Simulation summary

Task: estimate the MS-PBEl result for PdZrSb (space group #62).
Answer: electronic density of states near the Fermi level (within about 0.4 eV) 0.476 states/eV per atom

Task: estimate the r²SCAN+rVV10 result for In3B3N4P2 (space group P3m1).
Answer: V/N 12.8 A^3/atom

Q: What does MACE-MPA-0 (machine-learned potential) give for PbCdLi2O4 (space group #10)?
A: The isotropic shear modulus μ (Hill approximation) is 29.57 GPa, the Young's modulus E in the Hill approximation is 78.32 GPa, the isotropic Poisson ratio (VRH) is 0.324, the longitudinal sound velocity v_l (polycrystalline) is 4.090 km/s, the speed of sound (shear waves, polycrystal) is 2.086 km/s and the Debye temperature from elastic constants is 302.8 K.

Task: estimate the GW (G0W0@HSE06) result for PtK2C6N6 (space group #162).
Answer: computed electronic band gap 9.76 eV

Task: estimate the hybrid DFT (HSE06) result for Fe2Ca3O5Br2 (space group #139) (keeping the Ca3Fe2O5Cl2 lattice).
Answer: net magnetization 0.83 μB per atom

Q: What does hybrid DFT (HSE06) give for BiLaKCsTe4 (space group #10)?
A: The average of the 3 shortest interatomic distances from the Te site is 3.208 Å.

Task: estimate the DFT (PBEsol) result for PtPd2V3 (space group #123) (+2.4% uniaxial strain parallel to [110]).
Answer: V/N 13.8 A^3/atom

Task: estimate the DFT (r2SCAN) result for ordered Ba0.25Ca0.75Te (space group #65).
Answer: B_0 37 GPa

Q: What does DFT (r2SCAN) give for ZrMgO3 (space group #99) (keeping the MgTiO3 lattice)?
A: The nearest-neighbor distance averaged over all atoms is 1.972 Å and the average of the 5 shortest interatomic distances from the Zr site is 1.975 Å.

Q: What does SevenNet-l3i5 (machine-learned potential) give for ZnGeH6 (space group #148)?
A: The elastic modulus C44 is 15.31 GPa, the isotropic Poisson ratio (VRH) is 0.269, the longitudinal sound velocity v_l (polycrystalline) is 3.872 km/s, the speed of sound (shear waves, polycrystal) is 2.178 km/s and the Debye temperature from elastic constants is 331.6 K.

Q: What does optB88-vdW give for Al2ZnSe4 (space group #160) (remark: doubtful: the gap is so narrow that the bands may be crossed or inverted)?
A: The computed electronic band gap is 0.14 eV.
Experiment gives Al2ZnSe4 (I-4) a band gap of 3.52 eV (at 13 K, by optical spectroscopy, on a single crystal).

Task: estimate the AK13 result for ordered Cs0.5K0.5ZnSb0.75P0.25 (space group #8).
Answer: computed electronic band gap 0.67 eV

Task: estimate the r²SCAN+D3(BJ) result for C8H26Al2N4 (space group #2) (at 3 GPa) (remark: doubtful).
Answer: directional harmonic mean hole mass ⟨1/m_h*⟩⁻¹ 3.036 m_e

Task: estimate the PET-MAD-S 1.6 (machine-learned potential) result for Ga4Al3P2As5 (space group Imm2).
Answer: B_0 69 GPa

Q: What does hybrid DFT (HSE06) give for Ni7Re (space group #225) (remark: doubtful: the cells may be in different spin or electronic states, so their differences needn't come from the stated change)?
A: The electronic density of states near the Fermi level (within about 0.2 eV) is 0.216 states/eV per atom, the DOS spin polarization near E_F is 80.48 % and the maximum site-projected spin moment is 1.390 μB.

Q: What does GW (G0W0@r²SCAN) give for Si3Ge5 (space group R3m) (+3% biaxial strain in the (0001) plane, other dimensions held)?
A: The computed electronic band gap is 0.69 eV.

Q: What does rev-vdW-DF2 give for Sc2MgS4 (space group #166) (+5.4% shear deformation between [11-20] and [1-100])?
A: The computed minimum direct energy gap is 2.158 eV.
In the lab, unstrained Sc2MgS4 (Fd-3m) shows a band gap of 3.0 eV (powder, 300 K, optical).

Q: What does PET-OMat-S+D3(BJ) (machine-learned potential) give for C6N4 (space group P21/c)?
A: The B_0 is 7 GPa.

Q: What does DFT (r2SCAN) give for GaAlSTeSe (space group P1) (-1% biaxial strain in the (100) plane)?
A: The directional harmonic mean hole mass ⟨1/m_h*⟩⁻¹ is 0.630 m_e, the median optical transition energy E_med is 5.522 eV, the E(ε) − E(0) is 1.488 meV/atom and the mean in-plane stress σ_∥ (positive = tensile) is -0.831 GPa.

Task: estimate the r²SCAN+D3(BJ) result for C16H6N4O4 (space group P21) (at 6 GPa).
Answer: computed electronic band gap 1.15 eV

Q: What does DFT (r2SCAN) give for Sn3La6O2 (space group #139)?
A: The electronic density of states near the Fermi level (within about 0.4 eV) is 0.499 states/eV per atom.

Q: What does revTPSS give for VZr2Si2 (space group #127)?
A: The computed electronic band gap is 0.00 eV.

Q: What does hybrid DFT (HSE06) give for AuZrSc4 (space group #123) (remark: without LO-TO splitting)?
A: The maximum zone-center phonon frequency (no LO-TO splitting) is 199 1/cm.

Task: estimate the r²SCAN+rVV10 result for Ni2Co3Pd2 (space group #160).
Answer: electronic density of states near the Fermi level (within about 0.2 eV) 1.058 states/eV per atom, DOS spin polarization near E_F -72.52 % and maximum site-projected spin moment 2.086 μB